DFT results

r2SCAN gives Y4ScSiTe5 (C2/m) an avg. distance from Sc to its 6 NNs of 2.996 Å and an avg. distance from Y to its 6 NNs of 3.038 Å.
MACE-MPA-0 (machine-learned potential) predicts that the (110) facet of InNiBi (F-43m) (slab thickness = 6.7 Å) has a surface energy per unit area of 0.54 J/m^2.
HSE06 gives the (10-10) surface of Cd6SSe5 (P31m) (6.4 Å film) an ionization potential (IP) of 6.43 eV.
In the lab, LaMnSi (P4/nmm) shows an ordered moment of 3.27 μB (powder, for Mn, 1.4 K, neutron diffraction). PBEsol predicts that LaMnSi (P4/nmm) has a D(E) averaged from about 0.2 eV below to about 0.2 eV above E<sub>F</sub> of 0.779 states/eV per atom, a spin polarisation near the Fermi level of -65.46 % and a maximum local spin moment of 1.793 μB.